formula  space group  case  method  remark  result  experiment
RbLiSiF6  P312  -  RPA@r²SCAN  -  formation energy -3.35 eV/atom  -
rhombohedral MgHgCd$_{2}$Te$_{4}$  R3m  lattice fixed to that of MgHgZn$_{2}$Te$_{4}$  r²SCAN  -  calculated smallest direct gap 1.045 eV  -
rhombohedral Hf$_{5}$C$_{4}$O  R$\bar{3}$m  -3% strain along [11$\bar{2}$0], no Poisson relaxation  HSE12  -  calculated band gap 0.00 eV  -
cubic Rb$_{2}$NbBr$_{6}$  Fm$\bar{3}$m  -  PET-MAD-S 1.6 (machine-learned potential)  -  bulk modulus 14 GPa  -
cubic ErNiSb  F$\bar{4}$3m  lattice fixed to that of ErNiBi  PBEsol  -  elastic constant C12 28.79 GPa; elastic constant C44 34.90 GPa; largest spin moment on one atom 2.634 μB; Poisson's ratio (Hill average) 0.238; longitudinal speed of sound in a polycrystal 3.753 km/s; transverse speed of sound in a polycrystal 2.200 km/s  -
rhombohedral La$_{2}$GeCl$_{2}$  R$\bar{3}$m  +1.6% equibiaxial strain in (0001)  HSE06+D3  -  calculated band gap 0.89 eV  -
monoclinic NbMo$_{2}$Pt$_{2}$Ge$_{6}$  Cm  -  TASK  -  calculated band gap 0.00 eV  -
L12 PdCu3  Pm-3m  -3% uniaxial strain along [111]  MEAM (force field)  -  energy relative to the unstrained cell 7.042 meV/atom; uniaxial stress, positive in tension -6.130 GPa  -
tetragonal CuCr$_{2}$S$_{4}$  I4$_{1}$/amd  under biaxial strain of +2% in the (001) plane, other dimensions fixed  optB88-vdW  -  density of states within about 0.4 eV of the Fermi level 0.429 states/eV per atom; spin polarisation near the Fermi level 78.71 %; largest spin moment on one atom 2.791 μB  -
orthorhombic AlTaO$_{4}$  Cmc2$_{1}$  -  HSE06+BSE  -  binding energy of the lowest direct exciton 1.058 eV; energy of the lowest bright exciton 3.925 eV; refractive index at 589 nm with excitons 2.118  -
TaCoNiAl5  Pmm2  -  r²SCAN  -  density of states within about 0.2 eV of the Fermi level 0.443 states/eV per atom; shear modulus (Hill average) 86.95 GPa; Young's modulus (Hill average) 218.9 GPa; Poisson's ratio (Hill average) 0.259; longitudinal speed of sound in a polycrystal 6.403 km/s; transverse speed of sound in a polycrystal 3.652 km/s  -
LaNbCo4  F-43m  -  MACE-MPA-0 (machine-learned potential)  -  formation energy 0.10 eV/atom  -
orthorhombic AgCuIn$_{2}$S$_{4}$  Ama2  -  HSE06  -  calculated band gap 0.54 eV  -
rhombohedral HgZnSeTe  R3m  -  Stillinger-Weber (force field)  -  shear modulus (Hill average) 20.70 GPa; Young's modulus (Hill average) 54.98 GPa; elastic constant C11 79.53 GPa; elastic constant C12 38.67 GPa; elastic constant C13 38.27 GPa; elastic constant C33 91.98 GPa  -
rhombohedral Cd$_{2}$Zn$_{5}$S$_{7}$  R3m  -  PBEsol  -  formation energy -0.73 eV/atom  -
rhombohedral CdSn$_{3}$S$_{3}$Te  R3m  -  PBEsol  -  volume 30.3 Å³/atom  -
monoclinic C$_{2}$N$_{4}$O$_{4}$S$_{3}$  C2/c  at a pressure of 3 GPa  HSE06+D3(BJ)  -  lowest optical phonon at the zone centre (negative if imaginary) 53.33 cm⁻¹  -
Ba2MnNbO6  Fm-3m  spins alternating (001) planes  HSE06  -  largest spin moment on one atom 3.730 μB  -
cubic BaCaRuBO$_{6}$  F$\bar{4}$3m  -  PBEsol  not the ground state; doubtful  lowest optical phonon at the zone centre (negative if imaginary) -582.7 cm⁻¹  -
Heusler MnCo$_{2}$Ge  -  -  r²SCAN-L  -  formation energy -0.27 eV/atom  formation enthalpy -127 kJ/mol (give or take 0.031, at 298 K, by direct synthesis calorimetry)
HfZrTi$_{2}$Se$_{8}$  -  freestanding sheet, +1% in-plane uniaxial strain perpendicular to the shortest lattice vector, other dimensions fixed  HSE06  -  calculated band gap 0.66 eV  -
Li2MgSiS4  I-4  +1% biaxial strain in the (001) plane  PBEsol  -  energy relative to the unstrained cell 0.381 meV/atom; mean in-plane stress, positive in tension 0.339 GPa  -
rhombohedral V$_{4}$Mn  R$\bar{3}$m  -  MACE-MPA-0 (machine-learned potential)  -  shear modulus (Hill average) 70.26 GPa; Young's modulus (Hill average) 189.2 GPa; elastic constant C11 292.5 GPa; elastic constant C12 152.9 GPa; elastic constant C13 165.4 GPa; elastic constant C33 291.5 GPa  -
tetragonal Pd$_{6}$NiBi  P4/mmm  uniaxial [001] strain of -2%  PBEsol  -  volume 15.2 Å³/atom  -
orthorhombic TaIr  Pmma  -  optB86b-vdW  doubtful: it includes the strain energy of another functional's geometry  formation energy -0.60 eV/atom  -
orthorhombic Cd$_{4}$SSe$_{2}$Te  Amm2  at a pressure of 8 GPa  Stillinger-Weber (force field)  -  volume 25.0 Å³/atom  -
ZnCl2  -  sheet  HSEsol  -  electron affinity 2.57 eV  -
cubic TaCo$_{4}$Au  F$\bar{4}$3m  spin polarization neglected  r²SCAN  -  density of states within about 0.2 eV of the Fermi level 1.778 states/eV per atom; energy relative to the ferromagnetic start 266.0 meV per Co atom  -
rhombohedral Mg$_{3}$S$_{2}$Se  R3m  -  HSE12s  -  calculated band gap 3.88 eV  -
orthorhombic Al$_{4}$N$_{2}$AsSb  Pmm2  +1% equibiaxial strain in (100)  HSE06  -  calculated band gap 0.00 eV  -
beta-Li3PO4  Pmn21  -1% uniaxial strain along [100]  GW (G0W0 from PBEsol)  -  calculated smallest direct gap 9.054 eV  unstrained Li3PO4 (γ, Pnma): band gap 8.0 eV (single crystal)
rhombohedral ordered In$_{1.5}$Al$_{0.5}$O$_{3}$  R3  at a pressure of 9 GPa  PBEsol  -  electron effective mass 0.22 m_e  -